Calculations on LaYO<sub>3</sub> (Imma) (+2% biaxial (100) strain at constant perpendicular cell length) with DFT (r2SCAN) yield a theoretical energy band gap of 4.05 eV. With vdW-DF3-opt1, we obtain for Ir3Si2 (P-3m1) (+2% biaxial strain in the (0001) plane, other dimensions held) a theoretical energy band gap of 0.00 eV. With B3LYP, we obtain for chalcopyrite CdGeAs<sub>2</sub> (-3.6% biaxial (100) strain at constant perpendicular cell length) a theoretical energy band gap of 1.05 eV. Measurements on unstrained CdGeAs2 (I-42d) find a band gap of 0.57 eV. With PBEsol+DMFT, we obtain for NbCo<sub>3</sub> (I4/mmm) (at 1.5 GPa) a theoretical energy band gap of 0.00 eV. With DFT (r2SCAN), we obtain for Cs<sub>2</sub>ScAlC<sub>4</sub>O<sub>12</sub> (P-1) a theoretical energy band gap of 4.63 eV. With evGW@r2SCAN, we obtain for CsHgSbCl<sub>6</sub> (P312) a theoretical energy band gap of 5.03 eV. With hybrid DFT (HSE06), we obtain for BaMoWO6 (P-31m) a theoretical energy band gap of 0.00 eV. Calculations on NbCu<sub>6</sub>Al<sub>5</sub> (Cmmm) with SG4 yield a theoretical energy band gap of 0.00 eV.